According to DFT (r2SCAN), C4H12I4N2 (space group P-1, no. 2) (at 9 GPa) has a calculated direct gap E_g,dir of 1.840 eV.

In the lab, KPuCO5 (P63/mmc) shows a volume of 13.78 Å³/atom (diffraction). According to DFT (PBEsol), KPuCO5 (space group P63/mmc, no. 194) has a V/N of 14.0 Å³ per atom.

At the DFT (PBEsol) level, Sc2CoGa (space group P4/mmm) shows a V/N of 16.5 Å³ per atom.

At the WC level, Re3Pt (space group Pm-3m, no. 221) (in the unit cell of Mn3Pt) shows a D(E) averaged from about 0.2 eV below to about 0.2 eV above E_F of 0.726 states/eV per atom and a mean Fermi velocity ⟨v_F⟩ of 5.988 10⁵ m/s.

According to r2SCAN+rVV10, C8H7Cl4N2O2 (space group P21/m, no. 11) has a D(E) averaged from about 0.4 eV below to about 0.4 eV above E_F of 0.054 states/eV per atom.

When unstrained LiTaO3 (R3c) is measured, the band gap is 4.8 eV. At the hybrid DFT (HSE06) level, ferroelectric lithium tantalate (space group R3c, no. 161) (under +1.12% shear between [0001] and [11-20]) shows a calculated bandgap of 5.29 eV.

According to DFT-LDA, Ir2Pb5 (space group C2/c, no. 15) has a calculated bandgap of 0.00 eV.

According to mBEEF, Co3CuAl4 (space group P2/m) (+3.6% uniaxial strain along [001]) has a D(E) averaged from about 0.2 eV below to about 0.2 eV above E_F of 0.468 states/eV per atom, a strain energy per atom of 11.36 meV/atom and a tension-positive uniaxial stress of 8.659 GPa.

At the BLYP level, NbCoCu4 (space group F-43m, no. 216) (in the unit cell of NbIrCu4) shows a net magnetization of 0.04 μ_B/atom.

At the r2SCAN+rVV10 level, Cs3SO4Cl (space group P-43m, no. 215) shows a V/N of 27.3 Å³ per atom.

In the lab, YAl3B4O12 (R32) at ambient pressure shows a refractive index of 1.7553 (at 1064 nm, in the basal plane). According to HSE06+BSE, YAB (YAl3B4O12) (space group R32) (at 4 GPa) has a binding energy of the first direct exciton of 1.385 eV, an energy of the lowest optically active exciton of 6.457 eV and a n_BSE(589 nm) of 1.820.

According to MACE-MPA-0 (machine-learned potential), NaCa2Ga4 (space group Immm, no. 71) ((100)-plane biaxial strain: -2.25%, cell clamped out of plane) (remark: doubtful: it relaxed to a cell whose proportions differ from the given one's by over 8%) has a strain energy per atom of 7.132 meV/atom and a ⟨σ_∥⟩ (tension positive) of -2.326 GPa.